iron chromite (space group No. 227) / r2SCAN+D4 / theoretical energy band gap 0.71 eV [expt.: FeCr2O4 (Fddd): band gap 2.5 eV (single crystal, 10 K, optical conductivity onset from reflectivity)]
α-K$_2$Hg$_3$Sn$_2$S$_8$ / PBE+D3 / theoretical energy band gap 1.22 eV [expt.: band gap 2.39 eV (α, orthorhombic)]
zirconium trisulfide (space group No. 11) / r2SCAN0 / theoretical energy band gap 2.95 eV [expt.: optical gap 2.17 eV (monoclinic, single crystal, optical transmission)]
scheelite strontium tungstate / GGA-PBE / theoretical energy band gap 4.43 eV
B3 beryllium telluride / HSE06+D3 / theoretical energy band gap 2.53 eV [expt.: band gap 2.8 eV (zinc blende, 300 K, indirect, optical reflection)]
antifluorite potassium sulfide, r2SCAN+rVV10 optimized structure / DD-r2SCANH / theoretical energy band gap 4.76 eV
aluminum nitride (space group No. 216) / optB86b-vdW / theoretical energy band gap 3.34 eV [expt.: band gap 5.34 eV (zincblende)]
hydrogen trititanate (space group No. 12) / PBE0 / theoretical energy band gap 5.67 eV [expt.: Ti3O5(OH)2 (layered trititanate, C2/m): band gap 3.65 eV (nanostructure, UV-vis diffuse reflectance)]
rock-salt strontium oxide (space group No. 225), structure relaxed at the r²SCAN level / evGW0 / theoretical energy band gap 5.89 eV [expt.: band gap 5.7 eV]
Er$_2$CdS$_4$ (space group No. 227) / r2SCAN0 (remark: 4f levels left out) / theoretical energy band gap 3.07 eV [expt.: optical gap 1.8 eV (spinel, approximate, optical absorption)]
rhombohedral titanium trifluoride / GGA-PBEsol / theoretical energy band gap 0.00 eV
cadmium germanium phosphide chalcopyrite / r2SCAN-L / theoretical energy band gap 0.96 eV [expt.: band gap 1.72 eV (chalcopyrite)]
francisite (BiCu$_3$O$_2$(SeO$_3$)$_2$Cl) / HSE / theoretical energy band gap 3.18 eV
SmBiW$_2$O$_9$ (space group No. 62) / GGA-PBEsol (remark: 4f levels left out) / theoretical energy band gap 2.85 eV
silver orthoperiodate (space group No. 167), structure relaxed at the r²SCAN level / DD-RSH-CAM with spin-orbit coupling / theoretical energy band gap 1.61 eV [expt.: band gap 1.4 eV (optical)]
Cs2Sb (space group Pnma) / SCAN / theoretical energy band gap 0.47 eV
ε-iron monosilicide (space group No. 198) / DFT-LDA / theoretical energy band gap 0.12 eV [expt.: band gap 0.07 eV (cubic B20, single crystal, infrared reflectivity)]
Cs$_2$PdSe$_8$ (space group No. 142), r2SCAN+rVV10 optimized structure / G0W0@r2SCAN / theoretical energy band gap 2.20 eV
karrooite (magnesium dititanate) (space group No. 63), structure relaxed at the r²SCAN level / CAM-B3LYP / theoretical energy band gap 7.59 eV [expt.: band gap 3.4 eV (pseudobrookite)]
monoclinic thallium gallium diselenide (space group No. 15), r2SCAN+rVV10 optimized structure / r2SCAN0 / theoretical energy band gap 2.68 eV [expt.: band gap 1.93 eV]
yttrium aluminum garnet (YAG), structure relaxed at the r²SCAN level / DD-r2SCANH with spin-orbit coupling / theoretical energy band gap 7.77 eV [expt.: band gap 6.5 eV (garnet, 298 K)]
demicheleite-(I) (bismuth sulfoiodide) / HSE / theoretical energy band gap 2.61 eV [expt.: optical gap 1.58 eV (light polarised E perpendicular to c)]
ferroelectric LiNbO3 (space group R3c) / r2SCAN0 / theoretical energy band gap 6.25 eV [expt.: band gap 4.0 eV (approximate value)]
marcasite-type RuP2 (space group Pnnm), on the r2SCAN structure / r2SCANh / theoretical energy band gap 1.07 eV [expt.: optical gap 1.0 eV (ceramic, 298 K, approximate, sintered, diffuse reflectance)]